DFT results

compound & symmetry & system & method & volume per atom [Å3/atom] & experimental value \\
\hline
ZrAuGa & P6₃/mmc, no. 194 & - & mBEEF & 18.0 & - \\
PbSn2S2Se & Cmc21 & - & r2SCAN meta-GGA & 28.0 & - \\
TaTiRu₂ & Pmma, no. 51 & (1,1) superlattice & r2SCAN meta-GGA & 15.4 & - \\
Cu3Ir & P63/mmc & - & r2SCAN meta-GGA & 12.3 & - \\
Pt3Al & Pm-3m & - & r2SCAN meta-GGA & 14.7 & - \\
Zr2TaBi & P4/mmm & - & PET-MAD-S 1.6 (machine-learned potential) & 22.1 & - \\
CaIrPtGe₂ & P4/nmm, no. 129 & - & DFT (PBEsol) & 18.1 & - \\
Ba2MgZnN & P4/mmm & - & DFT (PBEsol) & 26.5 & - \\
Ni₂TeS₆ & P-31m, no. 162 & - & DFT (PBEsol) & 16.6 & - \\
linzhiite (FeSi₂) & - & - & rMS-RPBEl & 12.3 & volume 12.47 Å³/atom (diffraction) \\
GdYAl₄ & F-43m, no. 216 & (1,1) superlattice & r2SCAN meta-GGA & 20.3 & - \\
PbCu₂O₃ & Pmmn, no. 59 & - & DFT (PBEsol) & 13.9 & - \\